Calculations on Mo4FeB3 (I4/mcm) with r²SCAN yield a maximum local moment m_max of 2.31 μ_B, a saturation magnetisation μ_0M_s of 0.00 T, a Fermi-level spin polarization magnitude of 0.00 % and a ferromagnetic stabilization energy relative to the lowest competing magnetic order of -29 meV per magnetic atom.
Calculations on Co10FeB3 (Fm-3m) with r²SCAN yield a maximum local moment m_max of 3.12 μ_B, a saturation magnetisation μ_0M_s of 1.47 T, a Fermi-level spin polarization magnitude of 68 % and a ferromagnetic stabilization energy relative to the lowest competing magnetic order of 96 meV per magnetic atom.
With r²SCAN+U, we obtain for V4CaO6 (C2/c) a maximum local moment m_max of 2.00 μ_B, a saturation magnetisation μ_0M_s of 0.00 T and a ferromagnetic stabilization energy relative to the lowest competing magnetic order of -141 meV per magnetic atom.
Calculations on InNi2Ca2 (Cmmm) with r²SCAN (remark: the magnetic order is undecided) yield a maximum local moment m_max of 0.12 μ_B, a saturation magnetisation μ_0M_s of 0.02 T, a Fermi-level spin polarization magnitude of 6 % and a ferromagnetic stabilization energy relative to the lowest competing magnetic order of 0.0 meV per magnetic atom.
With r²SCAN, we obtain for YFe6Ga6 (Immm) a maximum local moment m_max of 2.47 μ_B, a saturation magnetisation μ_0M_s of 0.83 T, a Fermi-level spin polarization magnitude of 46 % and a ferromagnetic stabilization energy relative to the lowest competing magnetic order of 8 meV per magnetic atom. As measured, YFe6Ga6 (alloy, I4/mmm) has an ordered moment of 1.68 μB (for Fe, 15 K, neutron powder diffraction) and a saturation moment per atom of 0.6615 μB (magnetization).
With r²SCAN+U, we obtain for Mn2CuO4 (P4332) a maximum local moment m_max of 4.20 μ_B, a saturation magnetisation μ_0M_s of 0.32 T and a ferromagnetic stabilization energy relative to the lowest competing magnetic order of -11 meV per magnetic atom.
With r²SCAN, we obtain for CoBa3O5 (P4/ncc) a maximum local moment m_max of 2.93 μ_B, a saturation magnetisation μ_0M_s of 0.00 T and a ferromagnetic stabilization energy relative to the lowest competing magnetic order of -3 meV per magnetic atom.
Calculations on Mn4Y3LaSi4 (P4mm) with r²SCAN+rVV10 yield a maximum local moment m_max of 3.61 μ_B, a saturation magnetisation μ_0M_s of 0.00 T, a Fermi-level spin polarization magnitude of 0.00 % and a ferromagnetic stabilization energy relative to the lowest competing magnetic order of -194 meV per magnetic atom.
With r²SCAN+rVV10, we obtain for 3R-TiLiS2 (remark: the magnetic order is undecided) a maximum local moment m_max of 0.72 μ_B, a saturation magnetisation μ_0M_s of 0.17 T, a Fermi-level spin polarization magnitude of 59 % and a ferromagnetic stabilization energy relative to the lowest competing magnetic order of 0.0 meV per magnetic atom.
Calculations on Zr3TcPd2 (P4/mmm) with r²SCAN (remark: the magnetic order is undecided) yield a maximum local moment m_max of 0.18 μ_B, a saturation magnetisation μ_0M_s of 0.00 T, a Fermi-level spin polarization magnitude of 0.00 % and a ferromagnetic stabilization energy relative to the lowest competing magnetic order of -1 meV per magnetic atom.
Calculations on UNi2Si2 (I4/mmm) with r²SCAN yield a maximum local moment m_max of 2.13 μ_B, a saturation magnetisation μ_0M_s of 0.00 T, a Fermi-level spin polarization magnitude of 0.00 % and a ferromagnetic stabilization energy relative to the lowest competing magnetic order of -102 meV per magnetic atom.
With r²SCAN, we obtain for RuMo6Ti (P4/mmm) (remark: the magnetic order is undecided) a maximum local moment m_max of 0.54 μ_B, a saturation magnetisation μ_0M_s of 0.10 T, a Fermi-level spin polarization magnitude of 9 % and a ferromagnetic stabilization energy relative to the lowest competing magnetic order of 1 meV per magnetic atom.